Computed values

Compound, Space group, Case, Method, Result, expt.
Zr2ZnO, Cmcm, -, DFT-PBEsol, formation energy per atom -1.46 eV/atom, -
Sr2CuO2Cl2, I4/mmm, +2% uniaxial strain along [110], SCAN+rVV10, calculated band gap Eg 0.00 eV, "unstrained Sr2CuO2Cl2 (I4/mmm): optical gap 2.0 eV (roughly, at the peak of the charge-transfer exciton, at an unstated temperature, from the optical absorption spectrum)"